HfTi2Ru (P4/mmm) by r2SCAN -> calculated band gap 0.00 eV
Al₂CuSc (#12) by HSE06 -> calculated band gap 0.00 eV
dolomite-type MgSrC₂O₆, biaxial ε∥ = -2%, (0001) plane by HSE06 -> calculated band gap 7.05 eV
ZrCu4ZnAl2 (P4/mmm) by HSE06 -> calculated band gap 0.00 eV
CaKI₂Br (#1) by evGW0@r2SCAN -> calculated band gap 6.62 eV
Ga₂PAs (#156) by GLLB-SC -> calculated band gap 1.60 eV [measured: GaP0.5As0.5 (alloy, F-43m): band gap 2.05 eV]
TaZr₃CN₃ (#38) by r2SCAN -> calculated band gap 0.00 eV
copper tantalum selenide (Cu₃TaSe₄) (#215) by HSE06 -> calculated band gap 1.20 eV [measured: band gap 2.43 eV (powder, optical absorption)]
GeSi₃ (#187), biaxially strained by -3% in the (0001) plane, cell otherwise fixed by SOGGA11-X -> calculated band gap 2.58 eV
WRhO4 (Cmmm) by HSE06 -> calculated band gap 0.00 eV
Mg₄SSe₂Te (#115), uniaxial strain ε = +0.8% along [110] by r2SCAN+rVV10 -> calculated band gap 2.51 eV
6H-ZnS (P63mc) by r2SCAN -> calculated band gap 2.73 eV [measured: band gap 3.84 eV (6H)]
TiLuGe₄ (#38) by r2SCAN+SOC -> calculated band gap 0.00 eV
Cu2ZnGeS3Te (Cm) by GAM -> calculated band gap 0.37 eV
KLiMgSe2 (I-4m2) by HSE06 -> calculated band gap 3.40 eV
GaLaCa₂N (#123) by r2SCAN+SOC -> calculated band gap 0.00 eV
Er₂Ba₂O₅ (#12), biaxially strained by +2.25% in the (010) plane, cell otherwise fixed by PBEsol -> calculated band gap 0.48 eV
AuPdV₃ (#42) by HSE06 -> calculated band gap 0.00 eV
In₅Sb₃Te₃ (#25) by HSE06 -> calculated band gap 0.41 eV
zinc-blende cadmium selenide (#216), biaxial ε∥ = -3%, (110) plane by BLYP -> calculated band gap 0.32 eV [measured: unstrained CdSe (sphalerite, F-43m): band gap 1.7 eV (300 K, direct)]
SnSi7 (I-42m), -1% biaxial strain in the (001) plane by rev-vdW-DF2 -> calculated band gap 0.34 eV
PdRbCsH₄ (#47) by r2SCAN+SOC -> calculated band gap 2.11 eV
CdAs2 (I4122), -1.5% biaxial strain in the (110) plane by rSCAN -> calculated band gap 0.65 eV [measured: unstrained CdAs2 (tetragonal, I4122): band gap 1.0 eV]
Au₂Ca (#74) by SG4 -> calculated band gap 0.00 eV